Task: estimate the an optimally tuned hybrid result for monoclinic ScOF [P21/c].
Answer: calculated band gap 7.46 eV

Task: estimate the r2SCAN's bands fitted to HSE06's (with spin-orbit coupling) result for monoclinic Ag2Al2TeS3 [C2].
Answer: band gap of the bands used, in HSE06 with spin-orbit coupling 2.52 eV

Q: What does HSE06 give for Sr2VO4 [Fd-3m]?
A: The calculated least direct gap is 2.06 eV, the density is 4.56 g/cm³ and the energy above competing phases is 234 meV/atom.
As measured, Sr2VO4 (I4/mmm) has a band gap of 0.2 eV (film, optical conductivity).

Q: What does r2SCAN give for orthorhombic intermetallic Mn2Rh [Cmcm]?
A: The density is 8.45 g/cm³, the energy above competing phases is -29 meV/atom, the cohesive energy is 4.36 eV/atom and the states at Fermi level is 0.45 per eV per atom.

Task: estimate the r2SCAN+rVV10 result for monoclinic Sc5SbTe5 [C2/m].
Answer: ratio of the second-greatest to the greatest of the three principal plasma energies 0.95, share of sunlight that a flat surface absorbs 64 %, transmittance of daylight through a film 200 nm thick 0.00 %, plasmonic quality −ε1/ε2 at 555 nm 0.00, reflectance at 555 nm 35 % and contrast of the reflectance between polarisations at 555 nm 3 points

Task: estimate the the RPA on formation and cohesion (on r2SCAN's orbitals) result for Ti2ZnN MAX phase.
Answer: cohesive energy by the RPA 4.80 eV per atom

Task: estimate the r2SCAN result for tetragonal scandium gallium oxide (Sc4Ga2O) [I4/mmm].
Answer: mean ε2 of the transitions between bands from 800 to 2500 nm 32.0, mean absorption of a small sphere in water from 700 to 1350 nm 5.0 μm² per μm³ and mean absorption of a small sphere in water from 400 to 700 nm 19.3 μm² per μm³

Q: What does r2SCAN+U give for the (10-1) surface plane of monoclinic calcium manganese tin oxide (Ca2MnSnO6) [P21/c]?
A: The surface energy is 1.43 J/m2.

Q: What does r2SCAN give for rhombohedral gallium vanadium oxide (Ga3VO7) [R3m]?
A: The lattice thermal conductivity in its best direction at 300 K by the Boltzmann equation in r2SCAN is 4.34 W/(m K).

Task: estimate the r2SCAN result for orthorhombic yttrium gallium oxide (Y3GaO6) [Cmc21].
Answer: lattice thermal conductivity along a at 300 K by the Boltzmann equation in r2SCAN 5.59 W/(m K), lattice thermal conductivity along b at 300 K by the Boltzmann equation in r2SCAN 4.37 W/(m K), lattice thermal conductivity along c at 300 K by the Boltzmann equation in r2SCAN 7.23 W/(m K), free path beyond which half of the heat is carried at 300 K by the Boltzmann equation in r2SCAN 50.9 nm, mean lattice thermal conductivity with one isotope of each element at 300 K by the Boltzmann equation in r2SCAN 5.74 W/(m K) and share of the heat-carrying phonons' scattering that is by four-phonon collisions at 300 K by the Boltzmann equation in r2SCAN 5.0 %

Q: What does isotropic Eliashberg theory in r2SCAN give for rhombohedral hafnium titanium nitride (Hf3TiN4) [R-3m]?
A: The superconducting temperature by isotropic Eliashberg theory is 11.7 K.

Task: estimate the r2SCAN result for cubic barium cerium oxide (Ba6CeO8) [Fm-3m].
Answer: density 5.58 g/cm³, energy above competing phases 21 meV/atom and cohesive energy 5.56 eV/atom

Task: estimate the r2SCAN+rVV10 result for the (001) surface of CsCd4P3 [P4/mmm].
Answer: ionization energy 2.12 eV

Task: estimate the r2SCAN+rVV10 result for the trigonal intermetallic Li2Pt2Sn(0001) surface [P-3m1].
Answer: work function 2.64 eV

Q: What does Meep, on r2SCAN give for orthorhombic niobium vanadium silicide (Nb4V2Si5) [Ibam]?
A: The wire-grid extinction ratio at 365 nm is 34.0 dB and the wire-grid transmittance at 365 nm is 65 %.

Task: estimate the HSE06+D3 result for Cu2BeSnTe4 [I-4].
Answer: formation energy -0.24 eV/atom

Q: What does r2SCAN+rVV10 give for hexagonal scandium bismuth selenide (Sc2BiSe) [P63/mmc]?
A: The width of the hyperbolic range of photon energy is 0.26 eV, the chroma C* is 2, the lightness L* is 72, the redness a* is -2, the yellowness b* is 0.0 and the least plasma energy over polarisations is 1.53 eV.

Task: estimate the r2SCAN result for Ba2NdSbO6 [R-3] (remark: 4f moments left out).
Answer: net magnetic moment 0.00 μB/atom

Q: What does HSE06 give for monoclinic lithium samarium molybdate [P2/c] (remark: 4f levels left out)?
A: The calculated least direct gap is 4.59 eV and the calculated band gap with spin-orbit coupling is 4.58 eV.

Q: What does r2SCAN+rVV10 give for orthorhombic scandium copper silicide (Sc3CuSi2) [Pnma]?
A: The bulk modulus is 95 GPa.

Task: estimate the r2SCANh result for monoclinic Nb2O4F [P21/c].
Answer: formation energy -2.81 eV/atom

Task: estimate the a calculation of effective masses (r2SCAN on HSE06's structure, without spin-orbit coupling) result for trigonal Ba3P6O6N8 [P-3] (remark: or more).
Answer: hole mass in the heaviest direction 50 mₑ

Q: What does PBEsol, with the gap widened to HSE06's give for tetragonal magnesium cadmium zinc sulfide (MgCdZn2S4) [I-4] (carriers: electrons)?
A: The electronic permittivity with the gap widened to HSE06's is 4.8 and the static permittivity with the gap widened to HSE06's is 8.0.

Q: What does an optimally tuned hybrid (PBE-based) give for Ga7AlO12 [P-1]?
A: The tuned share of exact exchange at short range is 27.4 % and the spread of the Wannier function that it's tuned on is 0.99 Å².